With r²SCAN shifted to the HSE06 gap, we obtain for SrB2TeO6 in R-3, rhombohedral a refractive index in the long-wavelength limit of 1.98, an ion-clamped dielectric constant of 3.92, a n at 589 nm of 2.05, a long-wavelength refractive-index anisotropy of 0.124, a Δn at 589 nm of 0.153 and an Abbe no. of 19.
Calculations on SrAg5Zn7 in Imm2, orthorhombic with DFT (r2SCAN) yield a N_4d(EF) of Sr in states/(eV·Sr atom) of 0.95, a N_4d(EF) of Ag in states/(eV·Ag atom) of 0.048 and a N_3d(EF) of Zn in states/(eV·Zn atom) of 0.006.
Calculations on kotoite-type Mn3(BO3)2 with r²SCAN+U shifted to the HSE06 gap yield a refractive index in the long-wavelength limit of 1.79, an ion-clamped dielectric constant of 3.22, a n at 589 nm of 1.82, a long-wavelength refractive-index anisotropy of 0.017, a Δn at 589 nm of 0.017 and an Abbe no. of 47. As measured, it has a refractive index of 1.792 (at 589 nm, least principal value).
Calculations on K3Pm2AcSe6 in C2/m, monoclinic with r²SCAN+rVV10 shifted to the HSE06 gap yield a refractive index in the long-wavelength limit of 2.25, an ion-clamped dielectric constant of 5.06, a n at 589 nm of 2.39, a long-wavelength refractive-index anisotropy of 0.122, a Δn at 589 nm of 0.164 and an Abbe no. of 11.
Calculations on C30H22Cl2CuN2O12 in P-1, triclinic with r²SCAN+rVV10 yield an energy above the convex hull of 462 meV atom⁻¹, a cohesive energy (E_coh) of 4.97 eV atom⁻¹ and a density ρ of 1.81 g/cm³.
Calculations on NaLiMn2F6 in R3 with r²SCAN+U yield an electron effective mass for density of states calculations of 0.39 m_0, a conduction band effective density of states Nc at room temperature of 6.1e+18 cm⁻³, an energy separation to the next conduction band of the same spin of 1.60 eV, a ΔE from CBM to opposite-spin CBM of 0.05 eV, a hole DOS effective mass of 25 m_0 and a VB effective density of states at room temperature of 3.2e+21 cm⁻³.
Calculations on Fe2NiAl in F-43m with DFT (r2SCAN) yield a number of 3d electrons per iron atom in filled states of 6.8, a band center ε_3d − EF of occupied Fe states of -2.37 eV, a number of 3d electrons per nickel atom in filled states of 8.8, a band center ε_3d − EF of occupied Ni states of -2.49 eV, a number of 3p electrons per aluminum atom in filled states of 2.7 and a band center ε_3p − EF of occupied Al states of -3.76 eV.
Calculations on Y4IrTe2S in P2/m with r²SCAN+rVV10 yield a shear modulus of elasticity of 37.7 GPa, a Young's modulus of 96.3 GPa, a ν of 0.28, a density ρ of 6.66 g/cm³, a K of 71.5 GPa and an A^U of 0.67.
Calculations on RbLuZnO3 in Cmcm with DFT (r2SCAN) yield a nearest-neighbour Zn–O distance of 1.89 angstrom, a nearest-neighbour Lu–O distance of 2.25 angstrom and a nearest-neighbour Rb–O distance of 2.96 angstrom.
With r²SCAN+U, we obtain for Li2CaMoF8 in I-4, tetragonal an energy above the convex hull of 31 meV atom⁻¹ and a density ρ of 3.77 g/cm³.
Calculations on Sc2Fe3Ir in P6_3/mmc, hexagonal with DFT (r2SCAN) yield a calculated Eg of 0.00 eV.
Calculations on Zr3In2Al in P4/mmm, tetragonal with DFT (r2SCAN) yield a calculated Eg of 0.00 eV.